Calculated properties

Formula  Space group  Case  experiment  Method  Remark  Result
Cs2CdSbH  P21/m, no. 11  constrained to the Cs2CdAsH lattice  -  HSE06  -  computed Eg (direct) 1.743 eV; directional harmonic mean hole mass ⟨1/mh*⟩⁻¹ 0.347 mₑ; median ħω of optical transitions 4.365 eV
hexagonal WO3  P6/mmm  +2.25% shear strain between [1-100] and [0001]  unstrained WO3 (P21/c): smallest direct gap 3.5 eV (direct optical gap, photoelectrochemical)  HSE06  -  computed Eg (direct) 2.503 eV; energy relative to the unstrained structure 1.586 meV atom⁻¹; shear component of the stress tensor 1.510 GPa
Sb4SSeTe4  -  sheet, +1% uniaxial strain along a shortest lattice vector  -  HSE06@PBE  -  computed Eg (direct) 1.220 eV
cristobalite SiO2  P41212, no. 92  -  SiO2 (P42/mnm): optical gap 8.75 eV (single crystal, 290 K, optical absorption threshold)  HSE06@PBE  -  computed Eg (direct) 7.527 eV
Sn2Ge2SeTe3  Pm, no. 6  -  -  r2SCAN+rVV10  -  computed Eg (direct) 0.691 eV
LiAlTe2  I-42d, no. 122  constrained to the LiGaTe2 lattice  -  GW (G0W0 from PBE)  -  computed Eg (direct) 3.224 eV
tetragonal InTe  -  [001] axis strained uniaxially by +0.8%  unstrained InTe (I4/mcm): band gap 0.22 eV (polycrystal, optical absorption)  HSE06  -  computed Eg (direct) 0.400 eV; median ħω of optical transitions 3.381 eV
Ba3Sc2Bi4  C2/m, no. 12  -1.5% isotropic strain within the (100) plane  -  evGW0@r2SCAN  doubtful: the step to a band edge, which was taken from another method's bands, may not hold here  computed Eg (direct) 1.149 eV
Pb2SnSTe2  I4/mmm, no. 139  at 3 GPa  -  HSE06  -  computed Eg (direct) 0.357 eV
NaPb2GaO4  I-42m, no. 121  -  -  HSE12  -  computed Eg (direct) 2.361 eV
HfSnPt2Se8  P2/m  +1.5% biaxial strain in the (001) plane  -  HSE06  -  computed Eg (direct) 1.176 eV
CdZnGe2As4  I-4, no. 82  [001] axis strained uniaxially by -0.8%  -  HSE06  -  computed Eg (direct) 0.712 eV; energy relative to the unstrained structure 0.302 meV atom⁻¹; uniaxial tensile stress (negative in compression) -0.498 GPa
Te2O3F2  P-1, no. 2  [100] axis strained uniaxially by +1.2%  -  LDA  -  computed Eg (direct) 3.453 eV
RbLi2BrCl2  Immm, no. 71  [010] axis strained uniaxially by -1.6%  -  N12-SX  -  computed Eg (direct) 6.213 eV
Pb3Sb2O8  C2/m  -  -  HSE06  -  computed Eg (direct) 3.344 eV
N  P42/mnm, no. 136  -  N2 (Pa-3): optical gap 8.5 eV (film, 6 K, VUV absorption)  evGW@r2SCAN  -  computed Eg (direct) 15.00 eV
GaBN2  C2/m, no. 12  constrained to the AlBN2 lattice  -  r2SCAN+rVV10  -  computed Eg (direct) 2.845 eV
KAuCdS2  P2/c  +1% uniaxial strain along [100], other dimensions held  -  r2SCAN  -  computed Eg (direct) 2.797 eV
BaPdS2  Cmcm, no. 63  under biaxial strain of -3% in the (001) plane, other dimensions fixed  -  HSE06  -  computed Eg (direct) 1.519 eV; energy relative to the unstrained structure 19.05 meV atom⁻¹; average in-plane stress (tensile positive) -4.212 GPa
LiAgB2S4  I-4  -  -  BLYP  -  computed Eg (direct) 2.706 eV
SrSi4O9  C2, no. 5  -  -  HSE06  -  computed Eg (direct) 6.578 eV; Voigt–Reuss–Hill shear modulus 84.27 GPa; Young's modulus (Voigt–Reuss–Hill average) 214.1 GPa; Hill-averaged Poisson ratio 0.270; polycrystalline P-wave velocity 8.466 km/s; transverse acoustic velocity vT in polycrystalline form 4.751 km/s
BiOF  R-3m, no. 166  at 9 GPa  BiOF (P4/nmm) at ambient pressure: band gap 3.4 eV  WC  -  computed Eg (direct) 3.169 eV
Al6N5As  R3, no. 146  -0.5% isotropic strain within the (0001) plane  -  HSE06  -  computed Eg (direct) 3.302 eV; directional harmonic mean hole mass ⟨1/mh*⟩⁻¹ 0.868 mₑ; energy relative to the unstrained structure 0.767 meV atom⁻¹; average in-plane stress (tensile positive) -2.006 GPa
CdV2O6  Amm2  -  -  HSE06  -  computed Eg (direct) 3.422 eV